Calculated properties

formula & space group & case & theory & remark & result & measured \\
\hline
Al$_3$CuPt & #156 & - & PET-MAD-S 1.6 (machine-learned potential) & - & bulk modulus K 125 GPa & - \\
AlLaO$_3$ & #140 & barium substitutional on lanthanum (BaLa), Ba doping level: 25% & PBEsol & - & cell parameter a 5.385 Å; lattice parameter c 7.612 Å; average distance from the dopant site to its 12 nearest neighbors 2.738 Å; change in average atomic volume 1.999 % & - \\
CuBiSeO & #129 & arsenic substitutional on selenium (AsSe), 1 out of 8 & r2SCAN & - & cell parameter a 3.919 Å; lattice parameter c 9.074 Å; average distance from the dopant site to its 4 nearest neighbors 2.430 Å; change in average atomic volume 0.402 % & - \\
Co$_3$GeSnS$_2$ & #166 & - & PBEsol & - & cell parameter a 5.115 Å; lattice parameter c 12.98 Å & - \\
β-Si$_3$N$_4$ & - & (0001) facet, 4.4 Å thin film & PBE0@PBE & - & VBM depth below vacuum 7.13 eV & - \\
BaTiO3 & Pm-3m & - & LDA & - & cell parameter a 3.939 Å; ρ 6.333 g cm⁻³; mean NN distance 2.133 Å; average distance d$_{avg}$ from Ba to the 12 nearest atoms 2.786 Å & a = 4.082 Å (diffraction), density 6 g/cm³ (cubic perovskite, approximate) \\
ordered Ta$_{0.5}$Nb$_{0.5}$As$_{0.5}$P$_{0.5}$ & #44 & neutral tantalum-on-niobium antisite (TaNb), 36-atom simulation cell, with respect to the elemental phases & vdW-DF-cx & doubtful: it includes the strain energy of another functional's geometry & formation energy E$_f$ 0.24 eV & - \\
ordered SnS$_{1.25}$Te$_{0.25}$Se$_{0.5}$ & #8 & antimony substitutional on sulfur (SbS) (site 4 of 4), 1 out of 10 & r2SCAN & - & cell parameter a 13.23 Å; lattice parameter b 7.828 Å; lattice parameter c 7.510 Å; average distance from the dopant site to its 3 nearest neighbors 2.937 Å; change in average atomic volume 2.357 % & - \\
Hf$_3$Sn$_3$S$_6$TeSe$_5$ & #157 & - & PBE+D3(BJ) & - & calculated bandgap energy 0.28 eV & - \\
Al$_4$YLa$_3$O$_{12}$ & #229 & - & PBE & doubtful: it includes the strain energy of another functional's geometry & ΔH$_f$ -3.28 eV per atom & - \\
CdGeN$_2$ & #160 & (11$\bar{2}$0) facet, 8.4 Å thin film & PBE & - & VBM depth below vacuum 5.20 eV & - \\
SbScSeTe$_2$ & #160 & nanosheet, 2L & LDA & - & cleaving energy 0.55 J/m^2 & - \\
Mg2SnO4 & Pbam & (100) surface, 10.4 Å film & SevenNet-0 (machine-learned potential) & - & surface energy per unit area 1.35 J/m^2 & - \\
cooperite (PtS) & - & chlorine substitutional on sulfur (ClS), 1 out of 16 & r2SCAN & - & substitution energy E$_{sub}$ 1.72 eV & - \\
ordered LiTa$_{0.5}$Nb$_{0.5}$O$_3$ & #146 & mercury substitutional on lithium (HgLi) (site 1 of 2), 1 out of 8 & SevenNet-0 (machine-learned potential) & - & substitution energy E$_{sub}$ 4.46 eV & - \\
CuAl$_2$ & #71 & (001) facet, 12.4 Å thin film & PW91 & - & mean density of states in a window of roughly ±0.2 eV centred on E$_F$ 0.313 states/eV per atom & - \\
Si$_2$CGe & #156 & (11$\bar{2}$0) facet, 3.5 Å thin film & PBE & - & surface energy per unit area 0.30 J/m^2 & - \\
wurtzite AlN & #186 & neutral hydrogen at an interstitial site ($\mathrm{H_{i}}$), simulation box of 36 atoms & r2SCAN & - & maximum host-atom displacement 0.036 Å & - \\
InN & - & (11$\bar{2}$0) surface slab, ~7 Å thick & HSE06@PBE & - & EA 4.92 eV & - \\
Rh & #225 & - & PBEsol & - & mean density of states in a window of roughly ±0.4 eV centred on E$_F$ 1.332 states/eV per atom & - \\
ordered In$_{0.5}$Al$_{0.5}$As$_{0.5}$Sb$_{0.5}$ & #160 & - & r2SCAN & - & mean density of states in a window of roughly ±0.4 eV centred on E$_F$ 0.372 states/eV per atom & - \\
V$_3$TiO$_8$ & #10 & scandium substitutional on vanadium ($\mathrm{Sc_{V}}$) (site 2 of 2), Sc doping level: 8.33% & HSE06 & - & net spin magnetization integrated over the cell 10 Bohr magnetons; highest spin magnetic moment among all atomic sites 0.833 Bohr magnetons & - \\
ordered WS$_{1.5}$Se$_{0.5}$ & #6 & nanosheet, number of layers: 1 & r2SCAN+D3(BJ) & - & EA 3.82 eV & - \\
TiGeSi & #43 & (100) facet, 3.7 Å thin film & r2SCAN & - & mean density of states in a window of roughly ±0.2 eV centred on E$_F$ 0.549 states/eV per atom & - \\
L12 Pt3Zn & Pm-3m & (111) surface, 8.9 Å film & PBE & doubtful: it includes the strain energy of another functional's geometry & surface energy per unit area 1.27 J/m^2 & - \\
NbTaVC$_3$ & #2 & neutral niobium-on-tantalum antisite ($\mathrm{Nb_{Ta}}$), simulation box of 24 atoms & r2SCAN & - & mean density of states in a window of roughly ±0.4 eV centred on E$_F$ 0.382 states/eV per atom & - \\
InAl$_5$P$_6$ & #157 & - & PBE & - & ρ 2.783 g cm⁻³; mean NN distance 2.395 Å; cell parameter a 6.815 Å; lattice parameter c 6.463 Å; average distance d$_{avg}$ from In to the 4 nearest atoms 2.559 Å; average distance d$_{avg}$ from Al to the 4 nearest atoms 2.387 Å & - \\
TiSnS2TeSe & - & sheet & PBE & - & calculated bandgap energy 0.00 eV & - \\
ordered Ga$_{0.5}$Al$_{0.5}$As$_{0.5}$Sb$_{0.5}$ & #8 & - & rVV10 & doubtful: it includes the strain energy of another functional's geometry & ΔH$_f$ -0.24 eV per atom & - \\
SnSSe & #12 & nanosheet, 2L & r2SCAN+D3(BJ) & - & calculated minimum direct energy gap 1.337 eV & - \\
Cd$_2$LaCa & #225 & (110) facet, 8.1 Å thin film & PBEsol & - & surface energy per unit area 0.84 J/m^2 & - \\
ferroelectric TaLiO$_3$ & #161 & (11$\bar{2}$0) facet, 5.1 Å thin film & r2SCAN & - & surface energy per unit area 1.19 J/m^2 & - \\